* tetragonal La2O2Se in I4/mmm, (001)-plane biaxial strain: +0.5%: PET-OMat-S (machine-learned potential) volume 21.0 Å³/atom; vs observed: unstrained La2O2Se (P-3m1): volume = 20.44 Å³/atom (diffraction)
* YAgSeS in Cm: r2SCAN0 (remark: doubtful: it includes the strain energy of another functional's geometry) energy of mixing from YAgS2 and YAgSe2 in the C2/m structure 8.438 meV/atom
* orthorhombic CaMn2Ge2 in Fmmm: DFT (PBEsol) volume 16.7 Å³/atom; vs observed: CaMn2Ge2 (I4/mmm): volume = 18.92 Å³/atom (diffraction)
* LaIrAl5 in P4/mmm: r2SCAN meta-GGA density of states within about 0.2 eV of the Fermi level 0.236 states/eV per atom
* cubic Sr2AlAsO6 in Fm-3m, ε_[111] = +2%, uniaxial: r2SCAN meta-GGA lowest optical phonon at the zone centre (negative if imaginary) 115.7 cm⁻¹, mean electronic relative permittivity 3.819, long-wavelength refractive index (mean over directions) 1.954, birefringence (extraordinary less ordinary index) 0.007
* orthorhombic CsAg2F3 in Immm: r2SCAN meta-GGA lattice constant a 3.853 Å, lattice constant b 4.783 Å, lattice constant c 12.39 Å, density 5.901 g/cm³, mean distance to the nearest neighbour 2.467 Å
* Cs2AuScH6 in Cm: DFT (PBEsol) energy of formation -0.26 eV/atom
* orthorhombic PdAgO2 in Pmmm, (001)-plane biaxial strain: -1%: r2SCAN meta-GGA calculated band gap 0.00 eV
* monoclinic TaPtGe in P21/m: r2SCAN meta-GGA density of states within about 0.2 eV of the Fermi level 0.345 states/eV per atom, shear modulus (Hill average) 74.07 GPa, Young's modulus (Hill average) 197.1 GPa, Poisson's ratio (Hill average) 0.330, longitudinal speed of sound in a polycrystal 4.366 km/s, transverse speed of sound in a polycrystal 2.198 km/s
* Cu2Al3 in P-3m1, +1% uniaxial strain along [11-20]: TM volume 14.4 Å³/atom
* tetragonal BaBe2PAs in I4mm: DFT (PBEsol) energy of formation -0.70 eV/atom
* tetragonal YAgTe2 in P-421m: r2SCAN+D3(BJ) energy of formation -1.10 eV/atom
* trigonal Zr3SeTe5 in P3m1: HSE06+D3(BJ) lowest optical phonon at the zone centre (negative if imaginary) 28.78 cm⁻¹
* TiHf2B6 in P6/mmm: DFT (PBEsol) phonon-limited resistivity at 300 K 5.7 μΩ cm
* CrCu3 in Pm-3m: optB86b-vdW volume 12.5 Å³/atom
* MgLaCu2 in Fm-3m, +3.6% biaxial strain in the (111) plane: HSE06 hybrid DFT density of states within about 0.2 eV of the Fermi level 0.672 states/eV per atom, mean Fermi velocity 4.498 10⁵ m/s, mean in-plane stress, positive in tension 2.318 GPa
* tetragonal NbIr2 in I41/amd: HSE12s density of states within about 0.4 eV of the Fermi level 0.974 states/eV per atom
* GaAl5SbAs5 in P3m1: HSE06 hybrid DFT calculated smallest direct gap 0.930 eV
* Rb2SrCd2S4 in C2/m, +2% biaxial strain in the (001) plane, other dimensions held: rev-vdW-DF2 calculated smallest direct gap 1.504 eV
* rhombohedral GeSb2Te4 in R3m, (0001)-plane biaxial strain: +1%: r2SCAN+rVV10 energy relative to the unstrained cell 1.585 meV/atom, mean in-plane stress, positive in tension 0.796 GPa
* AgHgBiF6 in P3: DFT (PBEsol) static permittivity 24.7
* rhombohedral PdPbCl6 in R-3m: DFT (PBEsol) volume 28.3 Å³/atom
* tetragonal FeCuZn6 in P4/mmm: r2SCAN meta-GGA (remark: not the ground state) density 8.091 g/cm³, mean distance to the nearest neighbour 2.645 Å, lattice constant a 3.745 Å, lattice constant c 7.487 Å, mean distance from the Fe site to its 12 nearest neighbours 2.651 Å
* orthorhombic Ta5Mo3 in Cmmm: SevenNet-0 (machine-learned potential) bulk modulus 216 GPa